monoclinic PtNi3GeSi3 (Pm), -1.5% axial strain in the [100] direction by SevenNet-l3i5 (machine-learned potential) → volume 13 Å³ per atom
Ba2HfZrO6 (P4/mmm) by PBE (remark: without LO-TO splitting) → ω_max(Γ) 703 1/cm
PdPtGeSi (Pmn21) by PET-OMat-S (machine-learned potential) → lowest ω_opt(Γ) (< 0 if imaginary) 53.71 1/cm
monoclinic CdZn3O4 (Cm), +2% axial strain in the [100] direction by RPBE → theoretical minimum vertical band gap 0.392 eV; vs observed: CdZn3O4 (alloy, P63mc): band gap = 2.46 eV (film, near-band-edge luminescence)
monoclinic Mo4SeTe7 (Pm), +1% strain along [100], no Poisson relaxation by PBE+D3(BJ) → density of states within about 0.4 eV of the Fermi energy 0.380 states/eV per atom, total energy per atom referenced to zero strain 0.921 meV per atom, uniaxial stress (tension positive) 1.438 GPa
monoclinic In2Ga2Se3Te (Cm), under biaxial strain of +2% in the (100) plane by PBE+D3(BJ) → volume 29 Å³ per atom
monoclinic Fe2PdNiB2 (Cm), +6.75% shear deformation between [100] and [010] by PET-OMat-S (machine-learned potential) → total energy per atom referenced to zero strain 9.405 meV per atom, shear stress 4.582 GPa
SrSnHfZrO6 (R3m) by MACE-MPA-0 (machine-learned potential) → volume 15 Å³ per atom
rhombohedral InGa3Al2N6 (R3) by PBEsol → a-axis length 5.572 Å, c-axis length 15.60 Å, volumetric mass density 5.486 g/cc, nearest-neighbor distance averaged over all atoms 1.930 Å, shortest Ga–neighbor distance in the first coordination shell 1.940 Å, largest Ga–ligand distance in the first coordination shell 1.988 Å
orthorhombic BaPbZr2O6 (Pmm2), +0.5% axial strain in the [010] direction by PBEsol → theoretical minimum vertical band gap 3.534 eV
orthorhombic B4N3Sb (Imm2) by LDA → theoretical electronic band gap 0.0 eV
rhombohedral Pb2CGe (R3m) by PET-OMat-S (machine-learned potential) (remark: without LO-TO splitting) → ω_max(Γ) 440 1/cm
hexagonal LiNbF3 (P63/mmc) by PBE → density of states within about 0.2 eV of the Fermi energy 1.539 states/eV per atom, isotropic shear modulus μ (Hill approximation) 5.85 GPa, modulus of elasticity (Hill average) 16.82 GPa, elastic stiffness constant C11 51.74 GPa, elastic stiffness constant C12 36.57 GPa, elastic stiffness constant C13 34.71 GPa
rhombohedral Zr3Si3N8 (R3) by r²SCAN → a-axis length 9.243 Å, c-axis length 6.717 Å, volumetric mass density 4.712 g/cc, nearest-neighbor distance averaged over all atoms 1.802 Å, shortest N–neighbor distance in the first coordination shell 1.699 Å, largest N–ligand distance in the first coordination shell 1.976 Å
tetragonal In3As2Sb (I-4m2) by PET-MAD-S 1.6 (machine-learned potential) → formation energy -0.3 eV/atom
ScInN2 (R-3m), -2% biaxial strain in the (0001) plane by PET-OMAD-S (machine-learned potential) → volume 12 Å³ per atom